Formula & Space group & System & Functional & Remark & Result & lab value \\
\hline
YCo2B2 & I4/mmm & - & isotropic Eliashberg theory in PBEsol & - & isotropic Eliashberg T$_c$ 0.0 K & - \\
PbGa$_2$SiS$_6$ & P1 & - & r²SCAN+rVV10 & - & shear elastic modulus 16 GPa; elastic modulus (E) 40 GPa & - \\
CaPd$_3$H & Pm$\bar{3}$m & - & r2SCAN meta-GGA & - & total magnetic moment per atom 0.00 Bohr magnetons per atom & - \\
cubic Sc$_2$HgS$_4$ & Fd$\bar{3}$m, cubic & temperature: 300, grain: 50 & Boltzmann equation in PET-MAD, on a structure that the potential relaxed and DFT didn't & - & wave-like tunneling fraction of κ$_L$ at 300 K from the Boltzmann transport equation with a machine learning potential 12 %; proportion of heat-carrying phonon scattering due to 4-phonon interactions at 300 K (Peierls-Boltzmann equation, machine-learning force field) 9 %; cutoff MFP giving half of the total lattice thermal conductivity at 300 K by the BTE with a machine-learned force field 6.8 nm; mean LTC in 50 nm grains at 300 K from Boltzmann transport calculations using a machine-learned force field 1.71 W/mK & - \\
2H-LiNbS$_2$ & - & temperature: 300, bands: hse06, carriers: holes, doping: 19 & AMSET without the carriers' screening of phonons (r²SCAN's bands fitted to HSE06's, with spin-orbit coupling) & - & μ$_h$ (AMSET, 300 K) 305 cm²/(V s); AMSET-calculated p-type mobility at 300 K along the axis with the second-highest mobility 322 cm²/(V s); ratio of POP to total scattering rate for holes in the pristine crystal at T = 300 K 93 %; intrinsic hole–polar-phonon scattering rate at 300 K 10.2 per ps; μ$_h$ (p = 10¹⁹ cm⁻³, 300 K, AMSET) 110 cm²/(V s); p-type conductivity at p = 10¹⁹ cm⁻³ and 300 K (AMSET) 177 S/cm & - \\
Lu$_2$Y$_3$Si$_3$ & P6$_3$/mcm & - & r2SCAN meta-GGA & - & density 6.15 g/cc; signed distance to the hull of all other phases (positive above) -5 meV atom⁻¹; E$_{coh}$ per atom 5.16 eV per atom; electronic DOS g(E$_F$) 0.50 per eV per atom & - \\
AgCdScI$_6$ & P312 & - & r²SCAN+rVV10, averaged at 300 K & - & direction-averaged hole mass 0.87 m0 & - \\
KLiBe2F6 & P1 & - & HSE06 hybrid DFT & - & calculated E$_g$ (direct) 10.01 eV & - \\
Li2PtSi & P42/mmc & - & r2SCAN meta-GGA & - & enthalpy of formation -0.72 eV per atom & - \\
Y$_2$Ni$_2$Sn & Immm & - & phonons alone in PBEsol, at 300 K & - & 300 K mean free path of conduction electrons 4.8 nm & - \\
CaI$_3$(SCN) & P2$_1$/m & - & derived from perturbation theory for the dielectric response (r²SCAN) & - & in-plane birefringence Δn 0.381 & - \\
cotunnite-type PbBr$_2$ & Pnma & - & r²SCAN+rVV10 & - & enthalpy of formation -1.06 eV per atom & formation enthalpy = -278.7 kJ/mol, or -0.9628 eV/atom (standard enthalpy quoted from a thermochemical table) \\
ScBr3 & P63/mcm & - & HSE06 hybrid DFT & - & calculated E$_g$ (direct) 3.07 eV & ScBr3 (R-3): optical gap = 3.5 eV (p to d band edge, approximate, optical absorption) \\
Ca$_2$N & R$\bar{3}$m & - & r²SCAN+rVV10, from the optical spectrum & - & intraband plasma energy ħω_p 2.82 eV & plasma energy = 2.78 eV (Drude-Lorentz fit to reflectivity) \\
HgWO$_4$ & C2/c & - & HSE06 hybrid DFT & - & calculated E$_g$ (direct) 4.20 eV; density 8.86 g/cc; signed distance to the hull of all other phases (positive above) 9 meV atom⁻¹ & density = 9.212 g/cm³ (monoclinic) \\
Mo$_2$NiAl$_2$B$_2$ & Cmmm & - & r2SCAN meta-GGA & - & total magnetic moment per atom 0.00 Bohr magnetons per atom & - \\
LaSiI & R$\bar{3}$m & - & r²SCAN+rVV10 & - & atomic volume 30.6 Å^3/atom & - \\
LuAl2Si2 & P-3m1 & - & r2SCAN meta-GGA & - & total magnetic moment per atom 0.00 Bohr magnetons per atom & - \\
CuPSe & C222$_1$ & - & HSE06 hybrid DFT & - & calculated energy gap 1.11 eV & - \\
Na$_4$TiSe$_4$ & Pnma & - & r²SCAN+rVV10 & - & calculated Kane energy E$_P$ of the lowest direct interband transition 0.11 eV & - \\
skutterudite EuRu$_4$P$_{12}$ & - & - & r2SCAN meta-GGA & - & enthalpy of formation -0.72 eV per atom & - \\
rhombohedral AuLi$_3$N$_4$ & R$\bar{3}$m, rhombohedral & - & r2SCAN meta-GGA & - & atomic volume 10.8 Å^3/atom & - \\
TlCuHfS$_3$ & Cmcm & - & HSE06 hybrid DFT & - & calculated E$_g$ (direct) 1.77 eV & - \\
NaOH & R3m & - & r2SCAN meta-GGA & without LO-TO splitting & ω$_{max}$(Γ) 3734 cm^-1 & - \\
CsRh$_2$S$_2$ & I4/mmm & - & r2SCAN meta-GGA & the magnetic order is undecided & maximum on-site magnetic moment 0.53 μB; saturation magnetization 0.15 T; absolute spin polarisation at the Fermi level 38 %; FM stabilisation energy against the most favourable competing order 2 meV per magnetic atom & - \\
BaMgGe$_4$ & P6/mmm & - & r²SCAN, for the best-conducting or the mean polarisation & - & lowest plasmon energy (best-conducting or mean polarization) 12.86 eV & - \\
distorted 1T-NbTe$_2$ & - & - & r²SCAN+rVV10 & - & free-carrier plasma frequency along the direction where it is highest 3.02 eV; range of the plasma energy ħω_p over all directions (highest minus lowest) 1.83 eV & - \\
KN$_3$ & C2/m & gap: HSE06, wavelength: 589, thickness: 500 & r²SCAN+rVV10 & - & calculated Kane energy E$_P$ of the lowest direct interband transition 0.27 eV & - \\
Ba3V2O8 & R-3m & - & r²SCAN, of the electrons alone, at long wavelengths & - & RI 1.918; double refraction 0.011 & - \\
Li$_2$HgO$_2$ & I4/mmm & - & G₀W₀@r²SCAN (with r²SCAN's spin-orbit coupling added) & - & calculated min. direct gap (G0W0, incl. SOC) 2.27 eV; calculated direct QP gap minus fundamental QP gap (G_0W_0, SOC included) 0.04 eV & - \\
Zr6RuBi2 & P-62m & - & DFT (PBEsol) & - & room-temperature resistivity 122.3 μΩ-cm & - \\
BaS$_2$ & I4/mcm & - & HSE06 hybrid DFT & - & calculated E$_g$ (direct) 2.71 eV & - \\